First-principles data

Formula  Symmetry  Case  Method  Remark  Result  experiment
Ba-Ca-Mg-Sn compound BaCa2Mg2Sn2  #166  -  PBEsol  -  formation energy -0.5 eV per atom  -
V-Cr compound V3Cr2  #139  (001) face, 14.5 Å film  BEEF-vdW  -  surface energy 2.7 J/m²  -
tin nickel selenide SnNi2Se3  #164  (0001) face, 15.2 Å film  WC  -  density of states within about 0.2 eV of the Fermi level 0.589 states/eV per atom  -
Al2SnTe  I-42d  -  r²SCAN  doubtful  electron effective mass 0.33 electron masses  -
vanadium molybdenum chromium nitride VMo2CrN4  #187  (11-20) face, 5.5 Å film  PBEsol  -  work function 4.2 eV  -
Pt6Te7I  #6  middle pair  r²SCAN  -  shortest distance between the two I atoms 4.002 Å  -
LaNiGe3  I4mm  Al substituting for Ge (5-fold site), 1 in 15  PBEsol  -  density of states within about 0.4 eV of the Fermi level 0.306 states/eV per atom  -
Ag-In compound Ag8In  #139  (001) face, 4.1 Å film  HSEsol  doubtful: the k-mesh, or the interpolation on it, may be too coarse  work function 4.4 eV  -
Hf-Pd-Cu compound Hf2PdCu  #123  -  r²SCAN  -  lattice constant a 3.270 Å; lattice constant c 6.494 Å; density 12.60 g/cm³; mean distance to the nearest neighbour 2.811 Å; shortest distance between two atoms 2.796 Å  -
ordered Mg0.4Cd0.6S0.8Se0.2(11-20) surface  #160  8.2 Å film  HSE12s  -  ionization energy 6.7 eV  -
titanium tantalum germanide Ti2Ta3Ge3  #193  -  HSE06  doubtful: a reported test of magnetic order or of stability may not show what is said of it  density of states within about 0.4 eV of the Fermi level 0.554 states/eV per atom  -
Ag3AsS4  #31  rhenium dopant on an arsenic site, 1 in 4  AM05  -  net spin moment of the cell 1.927 μB; largest spin moment on one atom 1.001 μB  -
MnFe2Co3  P4/mmm  -  MEAM (force field)  -  elastic constant C44 133.2 GPa; Poisson's ratio (Hill average) 0.350; longitudinal speed of sound in a polycrystal 5.931 km/s; transverse speed of sound in a polycrystal 2.849 km/s; elastic Debye temperature 421.8 K  -
ZrCo6Si6  P6/mmm  -  MACE-MPA-0 (machine-learned potential)  -  formation energy -0.6 eV per atom  -
Co-Cu-Al compound CoCu2Al4  #166  -  PBEsol  -  density of states within about 0.4 eV of the Fermi level 0.481 states/eV per atom; spin polarisation near the Fermi level -13.01 %; largest spin moment on one atom 0.598 μB  -
Sc5Co  C2/m  (110) surface, 12.4 Å film  r²SCAN  -  mean distance to the nearest neighbour 2.604 Å; distance between the film's outermost nuclei 11.53 Å; shortest distance between two atoms 2.185 Å  -
Mn2Fe4Ni  R-3m  -  MACE-MPA-0 (machine-learned potential)  -  lowest optical phonon at the zone centre (negative if imaginary) 58.54 cm⁻¹  -
ordered HgGe0.5Si0.5As2  #82  silver dopant on a mercury site (site 1 of 2), 1 in 8  PET-OMAD-S+D3(BJ) (machine-learned potential)  -  substitution energy 0.3 eV  -
zirconium sulfide ZrS2  #11  (100) face, 19.2 Å film  EV93  -  ionization energy 5.7 eV  ZrS2 (P-3m1): ionisation energy 6.9 eV (single crystal, (001) face, photoemission threshold)
Cr4InGeC2  #187  -  PBEsol  -  density of states within about 0.4 eV of the Fermi level 0.971 states/eV per atom  -
Rh2WO6  P42/mnm  (001) surface, 9.0 Å film  r²SCAN  -  surface energy 1.6 J/m²  -
ilmenite-type SnTiO3  R-3  -  r²SCAN+rVV10  -  volume 15 Å³ per atom  -
6H-BaRuO3  P63/mmc  S substituting for O (site 2 of 2), 1 in 18  HSE06  doubtful: it includes the strain energy of another functional's geometry  substitution energy 3.0 eV  -
magnesium molybdenum nitride MgMoN2  #194  tin dopant on a magnesium site, 1 in 8  PBEsol  -  calculated gap between filled and empty levels 0.000 eV  -
Sc8CN3  #166  tantalum dopant on a scandium site (next to 3 N), 1 in 16  mBEEF  -  density of states within about 0.4 eV of the Fermi level 0.565 states/eV per atom  -
Sn3Ge3Si4  Imm2  -  GFN1-xTB (tight binding)  -  volume 25 Å³ per atom  -
CoN2O2I  Pnma  S substituting for N (site 1 of 2), 1 in 16  HSE06+D3(BJ)  -  net spin moment of the cell 1 μB  -
ordered InP0.75As0.25(11-20) surface  #156  4.2 Å film  HISS  -  calculated smallest direct gap 2.860 eV  -
ordered PbSnS0.5Se1.5  #166  neutral sulfur vacancy, 32-atom cell, from the pure elements  AM05  doubtful: it includes the strain energy of another functional's geometry  formation energy 2.2 eV  -
hafnium molybdenum silicide HfMoSi4  #123  -  PBEsol  -  volume 14 Å³ per atom  -
indium gallium aluminum arsenide InGa3Al2As6  #5  -  HSE06  -  calculated smallest direct gap 1.586 eV  -
magnesium rhodium silicide MgRh2Si  #225  -  MACE-MPA-0 (machine-learned potential)  -  volume 14 Å³ per atom  -